First-principles data

Crystal; Symmetry; Case; Functional; Remark; Volume [Å³ per atom]; measured
Ni6Ti7; R-3m, #166; (0001) in-plane biaxial strain of -0.75%; PET-OMat-S (machine-learned potential); -; 13.6; -
NiCu3Al; I4mm; -; r²SCAN; -; 11.7; -
rock-salt LaP; Fm-3m; -; r²SCAN; -; 28.0; volume = 27.18 Å³/atom (diffraction)
Bi3S4; R-3m, #166; (0001) in-plane biaxial strain of -0.8%; DFT-LDA; -; 24.6; -
Ga3AlPAs3; P3m1; +2% biaxial strain in the (10-10) plane; GGA-PBEsol; -; 22.7; -
potassium oxopentachloromolybdate(V); I4mm, #107; uniaxial strain ∥ [100]: -1%; GGA-PBEsol; -; 24.9; unstrained K2MoOCl5 (Pnma): volume = 25.21 Å³/atom (diffraction)
Au3CoIn2; Cm, #8; -; GGA-PBEsol; -; 18.5; -
NiRu7W2; P3m1, #156; -; GGA-PBEsol; -; 13.6; -
PSiV; P4/nmm, #129; -; DFT-LDA; -; 12.8; -
CoHfSn; P-62m, #189; -; PET-OMat-S (machine-learned potential); -; 17.4; -
C17H22B10; P-1; at 1 GPa; r2SCAN+D3(BJ)-ATM; doubtful: the cell isn't fully relaxed; 8.5; C17H22B10 (P-1) at ambient pressure: volume = 9.63 Å³/atom (293 K, diffraction)
iron monoaluminide; Pm-3m, #221; (111) in-plane biaxial strain of -0.8%; GGA-PBEsol; -; 11.4; unstrained FeAl (Pm-3m): volume = 12.32 Å³/atom (diffraction)